DFT results

r2SCAN, with HSE06's ε∞ gives pyrochlore gadolinium hafnate a static dielectric constant ε0 of 35. r2SCAN gives Ni2Be2P (P-3m1) a modulus of elasticity in shear of 93 GPa and a Young modulus of 235 GPa. anisotropic Eliashberg theory in r2SCAN gives Ac3ThBi4 (Pm-3m, cubic) a superconducting transition temperature from anisotropic Eliashberg theory with the r2SCAN functional of 0.0 K. HSE06 gives Bi2HfTiO7 (Imma, orthorhombic) a volume of 13 A^3/atom. r2SCAN gives Ti5MoB4C2N2 (R-3m, rhombohedral) a bulk modulus B of 282 GPa. r2SCAN gives the (10-14) Si3B2C6 surface (R-3c, rhombohedral) a surface energy γ of 2.1 J/m^2. r2SCAN+rVV10 gives CsXeF5 (Pnma, orthorhombic) a density of 4.66 g/cm3, an energy relative to competing phases of -34 meV per atom and an E_coh of 2.25 eV atom⁻¹. r2SCAN+rVV10 gives Zn9Ga4Te11 (Pmm2, orthorhombic) a density of 5.60 g/cm3, an energy relative to competing phases of 21 meV per atom and an E_coh of 2.73 eV atom⁻¹. Ziman's formula (on r2SCAN's electron-phonon coupling, with PBEsol's spin-orbit correction) predicts that HfAl3 (hafnium trialuminide) (I4/mmm, tetragonal) (spin-orbit: if heavy) has a r2SCAN phonon-limited temperature coefficient of resistivity α at room temperature with any correction for spin-orbit coupling of 0.391 % per K. r2SCAN predicts that Sr2CaTi3Pd6Sb6 (Fdd2, orthorhombic) has a bulk modulus B of 87 GPa. Boltzmann equation in the hybrid HSE06 predicts that Tl2LuSc5Te10 (Pm, monoclinic) (temperature: 300) has an average κL at room temperature (HSE06, BTE) of 0.38 W m-1 K-1, a lattice thermal conductivity along the least conductive direction at room temperature (BTE, HSE06) of 0.22 W m-1 K-1, a HSE06 Boltzmann-transport lattice thermal conductivity anisotropy (highest/lowest direction) at room temperature of 2.83, a mean frequency-normalised phonon linewidth at room temperature from HSE06 Boltzmann transport of 5.75 % and a κC/(κP + κC) at room temperature (phonon BTE, HSE06) of 33.66 %. r2SCAN predicts that SrLaFeMoO6 (P21, monoclinic) (wavelength: 633, thickness: 10) (remark: only rough, in a semimetal) has an Ep,mid/Ep,max of the three principal plasma energies of 0.94. Experiment gives Zn2SiO4 (willemite, R-3) a formation enthalpy of -1644 kJ/mol (298 K). r2SCAN+rVV10 gives zinc silicate-III a heat of formation of -2.3 eV atom⁻¹. r2SCAN predicts that CaLa3Te4 (Pm-3m, cubic) has an Ep,mid/Ep,max of the three principal plasma energies of 1, a solar-weighted absorptance of a planar surface of 59 %, a T_vis (daylight, 10 nm thick film) of 81 %, a plasmonic FOM (−Re ε/Im ε) at 800 nm of 0.27, a reflectivity R(λ = 800 nm) of 32 % and a reflectivity difference ΔR between polarisations at λ = 800 nm of 0 points. r2SCAN gives Y4AsS3 (I4/mmm, tetragonal) a modulus of elasticity in shear of 54 GPa and a Young modulus of 135 GPa. r2SCAN gives KNaCaCuO2 (I-4m2, tetragonal) a spectral width of the transparent region above the lowest plasmon frequency of 0.14 eV, an energy width of the hyperbolic regime of 0.09 eV, a C* value in CIELAB colour space of 42, a CIE L* of 51, an a* of 34 and a color coordinate b* of 26. HSE06 predicts that Mg5Re2H12 (R-3m) has a calculated minimum direct band gap of 2.97 eV and a calculated Eg (with SOC) of 2.73 eV. When RuB2 (Pmmn) is measured, the bulk modulus is 281 GPa (X-ray diffraction under pressure). r2SCAN predicts that RuB2 (ruthenium diboride) (Pmmn, orthorhombic) has a bulk modulus B of 297 GPa. r2SCAN gives GaSi4As (Imm2) a calculated band gap of 0.9 eV. HSE06 predicts that Ba3LaLu2ScO9 (I4mm) has a phonon thermal conductivity along a at room temperature from the BTE with HSE06 force constants of 2.48 W m-1 K-1, a lattice thermal conductivity along the b axis at room temperature from the Boltzmann transport equation with HSE06 of 2.48 W m-1 K-1, a κL,c (300 K, BTE, HSE06) of 1.21 W m-1 K-1, a phonon mean free path at which the normalized cumulative κL reaches 0.5 (BTE with HSE06, T = 300 K) of 7.5 nm, a κL,avg (300 K, isotopically pure, BTE, HSE06) of 2.06 W m-1 K-1 and a τ_4ph⁻¹/τ_tot⁻¹ for heat-carrying phonons at room temperature (HSE06, Boltzmann equation) of 22.2 %. Experiment gives MgO (rocksalt, Fm-3m) a highest zone-centre phonon of 401 cm⁻¹ (powder, IR absorption). r2SCAN gives wurtzite magnesium oxide (P63mc, hexagonal) (remark: without LO-TO splitting) a highest phonon wavenumber at q = 0 (without LO–TO splitting) of 539 cm⁻¹. r2SCAN predicts that CrTi2VO5N (P1) has a bulk modulus B of 222 GPa. r2SCAN+rVV10 predicts that Mg2SnS2Cl4 (P-3m1, trigonal) has a volume of 23 A^3/atom. r2SCAN+rVV10 gives Ta3Bi (P4/nmm, tetragonal) a heat of formation of 0.0 eV atom⁻¹.